DFT results

1. BaLi2Ga in R-3m: r2SCAN formation energy -0.22 eV atom⁻¹
2. cesium gold bromide (CsAuBr₂) in #129: PBEsol+D3(BJ) formation energy -1.15 eV atom⁻¹
3. 1T-titanium disulphide: vdW-DF2 formation energy -1.48 eV atom⁻¹; vs experiment: formation enthalpy = -1.406 eV/atom (hexagonal, 298 K)
4. intermetallic WTiCo₈Al₂ in #156: PET-OMat-S (machine-learned potential) formation energy -0.19 eV atom⁻¹
5. ordered Cs₀.₅Rb₁.₅PBr₅ in #25: LDA formation energy -1.40 eV atom⁻¹
6. ordered Hf₀.₂₅Ti₀.₇₅O₂ in #12: LDA (remark: doubtful: it includes the strain energy of another functional's geometry) formation energy -3.51 eV atom⁻¹
7. intermetallic Mg₄Au₃Pb in #166: mBEEF formation energy -0.55 eV atom⁻¹
8. magnesium cadmium zinc telluride (MgCd₂Zn₃Te₆) in #156: r2SCAN+D3(BJ) (remark: doubtful: it includes the strain energy of another functional's geometry) formation energy -0.59 eV atom⁻¹
9. Al₅N₃As₂ in #5: SevenNet-0 (machine-learned potential) formation energy -0.75 eV atom⁻¹
10. CoSc2O in R-3m: HSE06 formation energy -1.38 eV atom⁻¹
11. intermetallic Ti₂Ag₃ in #129: r2SCAN formation energy 0.01 eV atom⁻¹
12. calcium metaborate in #66: MS-PBEl formation energy -2.60 eV atom⁻¹; vs experiment: CaB2O4 (Pbcn): formation enthalpy = -2030.9 kJ/mol (single crystal, 298 K)
13. intermetallic TmZnSn in #194: PBEsol formation energy -0.55 eV atom⁻¹
14. zirconium cobalt arsenide (ZrCoAs) in #129: LDA (remark: doubtful: it includes the strain energy of another functional's geometry) formation energy -0.27 eV atom⁻¹
15. zinc-blende ZnSe in #216, sphalerite-type input structure: PET-MAD-S 1.6 (machine-learned potential) formation energy -0.87 eV atom⁻¹; vs experiment: formation enthalpy = -170 kJ/mol (give or take 0.022, at room temperature, by oxide-melt solution calorimetry)
16. hafnium titanium nitride (Hf₅Ti₂N₃) in #166: PET-OMat-S (machine-learned potential) formation energy -1.09 eV atom⁻¹
17. intermetallic Ni₂CuAl₄ in #166: PBEsol formation energy -0.26 eV atom⁻¹
18. lead bismuth oxide (Pb₇Bi₃O₂) in #139: PBEsol formation energy -0.28 eV atom⁻¹
19. strontium copper indium telluride (SrCu₃InTe₄) in #40: revTPSS (remark: doubtful: it includes the strain energy of another functional's geometry) formation energy -0.43 eV atom⁻¹
20. L12 Pt₃Mn in #221: BLYP formation energy -0.39 eV atom⁻¹
21. intermetallic Ni₉ZnGa₂ in #123: MS1 (remark: doubtful: it includes the strain energy of another functional's geometry) formation energy -0.25 eV atom⁻¹
22. magnesium tin selenide (MgSnSe₂) in #129: LDA (remark: doubtful: it includes the strain energy of another functional's geometry) formation energy -0.85 eV atom⁻¹
23. strontium selenide (Sr₄Se₃) in #166: r2SCAN formation energy -2.00 eV atom⁻¹
24. Cu₂Ba₂PSbF₂ in #99: HSE06 (remark: doubtful: it includes the strain energy of another functional's geometry) formation energy -1.82 eV atom⁻¹